First-principles data

With r2SCAN, we obtain for orthorhombic BaCuFeSe3 (#20) a volume of 25.0 Å³/atom. Calculations on LaPdO3 (R-3c) with PBEsol yield a volume of 12.6 Å³/atom. Experimentally, LaPdO3 (Pnma) has a volume of 12.86 Å³/atom (diffraction). With r2SCAN, we obtain for rhombohedral HoAgSe$_{2}$ (R3m) a volume of 26.3 Å³/atom. Calculations on trigonal BaRuTeO$_{6}$ (P312) with r2SCAN yield a volume of 15.4 Å³/atom. With r2SCAN+rVV10, we obtain for triclinic Hg$_{3}$GaBr$_{4}$ (P$\bar{1}$) a volume of 29.8 Å³/atom. Calculations on rhombohedral MgNiFe4O8 (#160) with r2SCAN+U yield a volume of 10.6 Å³/atom. With vdW-DF-cx, we obtain for Li4NbSe2Cl3 (R3m) a volume of 16.9 Å³/atom. With r2SCAN, we obtain for BaMg2F6 (P63/mcm) a volume of 14.9 Å³/atom. Calculations on monoclinic MgNiMnF$_{6}$ (Cm) with PBE yield a volume of 12.1 Å³/atom. With r2SCAN, we obtain for KSrCeBiO6 (F-43m) a volume of 15.7 Å³/atom. Calculations on orthorhombic V$_{11}$Ir$_{2}$Si$_{3}$ (Pmm2) with r2SCAN yield a volume of 13.0 Å³/atom. Calculations on tetragonal Ti$_{3}$Sb (I4/mcm) with PBE yield a volume of 18.4 Å³/atom. Experiment gives Ti3Sb (Pm-3n) a volume of 17.76 Å³/atom (diffraction).